Computed values

When chalcopyrite BeSiSb₂ is calculated with HSEsol, the static relative permittivity is 11.8.
We ran DFT (r2SCAN) on BaGe₂O₅ [#64] and found that its static relative permittivity is 13.5.
We ran DFT (r2SCAN) on BaGeS3 [P21/c] and found that its static relative permittivity is 12.8.
When CrVO4-type InPO₄ is calculated with B3LYP, the static relative permittivity is 8.8.
When Hf₃SnO₈ [#3] is calculated with hybrid DFT (HSE06), the static relative permittivity is 17.8. In experiments on Hf3SnO8 (alloy, Pbcn), the static permittivity is 13 (dielectric measurement).
When Ca3Ga4O9 [Cmm2] is calculated with r²SCAN0, the static relative permittivity is 9.9.
When In₄SnSe₄ [#205] is calculated with r²SCAN0, the static relative permittivity is 11.5.
We ran r²SCANh on SrIn₂S₄ [#70] and found that its static relative permittivity is 9.6.